First-principles data

Calculations on monoclinic Mg3AsClI2 (Pm) with DFT-r2SCAN yield an electron effective mass m* of 0.29 m_0.

With HSE06+D3, we obtain for SbF3 (Cmcm) (remark: without LO-TO splitting) a highest-frequency Γ mode without LO–TO splitting of 525 cm-1.

Calculations on monoclinic Zr3Ti2NbN6 (C2/m) with SevenNet-0 (machine-learned potential) yield a bulk modulus B of 275 GPa.

Calculations on 2H-MoTe2 (-2% (0001) biaxial strain) with DFT (LDA) yield a computed minimum direct band gap of 1.142 eV. Experimentally, MoTe2 (P63/mmc) has a smallest direct gap of 1.06 eV (roughly, as the A exciton's energy, at an unstated temperature, by spectroscopic ellipsometry, on exfoliated multilayer flakes).

With OFR2, we obtain for tetragonal TiHg (P4/mmm) a volume of 18.3 A^3/atom. Experimentally, it has a volume of 18.29 Å³/atom (diffraction).

Calculations on tetragonal NaCdPSe4 (I-4) with MACE-MPA-0 (machine-learned potential) (remark: doubtful: it relaxed to a cell whose proportions differ from the given one's by over 8%) yield a formation energy from the elements of -0.46 eV per atom.

Calculations on monoclinic Bi2AlO4F (C2/m) with DFT-r2SCAN yield a lowest optical phonon frequency at Γ (imaginary shown as negative) of 40.85 cm-1, an average ε∞ of 4.286 and a long-wavelength index of refraction (isotropic average) of 2.070.

Calculations on La2AsTe (P4/mmm) with SCAN yield a DOS near EF (about ±0.2 eV) of 0.386 states/eV per atom and an average vF of 6.850 10⁵ m/s.

With PET-OMat-S (machine-learned potential), we obtain for tetragonal W2Pt3 (I4/mmm) (keeping the Cr2Pt3 lattice) (remark: without LO-TO splitting) a highest-frequency Γ mode without LO–TO splitting of 234 cm-1.

With DFT-HSE06, we obtain for orthorhombic ZrSi2C3 (Imm2) (uniaxially strained by +3% along [010], zero transverse strain) a computed electronic band gap of 1.15 eV.

Calculations on TiP-type ZrAs (P63/mmc) (at p = 5 GPa) with LDA (VWN) yield a DOS near EF (about ±0.2 eV) of 0.308 states/eV per atom.

With DFT-PBEsol, we obtain for orthorhombic Sc2ZrAuCu2Al3 (Amm2) (remark: without LO-TO splitting) a highest-frequency Γ mode without LO–TO splitting of 333 cm-1.

Calculations on rhombohedral MnPbO3 (R-3) with DFT-HSE06 (remark: doubtful: it relaxed to a cell whose proportions differ from the given one's by over 8%) yield a computed minimum direct band gap of 3.612 eV and a highest spin moment of any atom of 2.713 μB.

Calculations on monoclinic Nb3Ge5As (C2) with rev-vdW-DF2 yield a volume of 16.8 A^3/atom.

With SOGGA11-X, we obtain for alpha-MgCl2 (R-3m) (+5.4% shear strain between [1-100] and [11-20]) a computed electronic band gap of 8.85 eV. In the lab, unstrained MgCl2 (R-3m) shows a band gap of 7.5 eV (estimated from Cl K X-ray emission and absorption spectra).

Calculations on tetragonal ScPtPd2 (P4/mmm) with mBEEF yield a volume of 15.5 A^3/atom.

With DFT (LDA), we obtain for PbSi6C2Ge5 (R3m) a DOS near EF (about ±0.4 eV) of 0.080 states/eV per atom.

Calculations on orthorhombic TaRh2 (Cmcm) (-3.6% (010) biaxial strain) with DFT-r2SCAN yield a DOS near EF (about ±0.2 eV) of 0.664 states/eV per atom, a strain energy of 49.41 meV atom⁻¹ and an average in-plane normal stress (+ tensile, − compressive) of -14.87 GPa.

Calculations on tetragonal Mg3PtCu2 (P4/mmm) with MACE-MPA-0 (machine-learned potential) (remark: doubtful: the cell is unstable against strain in DFT) yield a Hill shear modulus of 28.27 GPa, a VRH Young's modulus of 75.63 GPa, a C11 of 87.91 GPa, a C12 of 72.42 GPa, a C13 of 71.87 GPa and a C33 of 91.85 GPa.

With DFT-PBEsol, we obtain for tetragonal Sr4Sc4In3Ga (I4mm) (uniaxial [110] strain of +1%) (remark: without LO-TO splitting) a highest-frequency Γ mode without LO–TO splitting of 223 cm-1.

With DFT-r2SCAN, we obtain for tetragonal Ta3FeRh2 (P4/mmm) a formation energy from the elements of -0.27 eV per atom.

Calculations on Sr2BaBN3 (P4/mmm) with DFT (LDA) yield a volume of 18.1 A^3/atom.

Calculations on tetragonal HfTaIr4Zn2 (P4/mmm) with DFT-PBEsol yield a ρ(300 K) of 8.1 micro-ohm cm.

Calculations on monoclinic KBr2 (C2/m) (+4.5% (100) biaxial strain) with DFT-r2SCAN (remark: doubtful: this method may have relaxed the cell to another structure than the given one) yield a computed minimum direct band gap of 2.480 eV.

Calculations on hexagonal ZrAuGa (P63mc) with WC (remark: doubtful: it includes the strain energy of another functional's geometry) yield a relative total energy (F-43m phase taken as zero) of -76.02 meV atom⁻¹.

With DFT-PBEsol, we obtain for triclinic ZnInGaSeS2Te (P1) a volume of 25.3 A^3/atom.

With LAK, we obtain for orthorhombic GeSi5 (Imm2) (remark: doubtful: it includes the strain energy of another functional's geometry) a formation energy from the elements of 0.02 eV per atom.

Calculations on rhombohedral HgInPTe (R3m) with DFT-PBEsol yield a volume of 29.5 A^3/atom.

With PET-OMat-S (machine-learned potential), we obtain for rhombohedral Rb4STe (R-3m) a Hill shear modulus of 5.96 GPa, a VRH Young's modulus of 15.53 GPa, a C11 of 19.88 GPa, a C12 of 9.27 GPa, a C13 of 9.98 GPa and a C33 of 20.85 GPa.

Calculations on monoclinic Zn2SnSeS3 (Cm) with DFT-PBEsol yield a volume of 22.6 A^3/atom.

With DFT-r2SCAN, we obtain for trigonal In5AlP4Sb2 (P3m1) (uniaxial [1-100] strain of +0.75%) a lowest optical phonon frequency at Γ (imaginary shown as negative) of 26.48 cm-1.

With DFT-PBEsol, we obtain for orthorhombic TiAg (Pmma) (+2.4% biaxial strain parallel to (010), zero out-of-plane strain) (remark: doubtful) a strain energy of 16.44 meV atom⁻¹.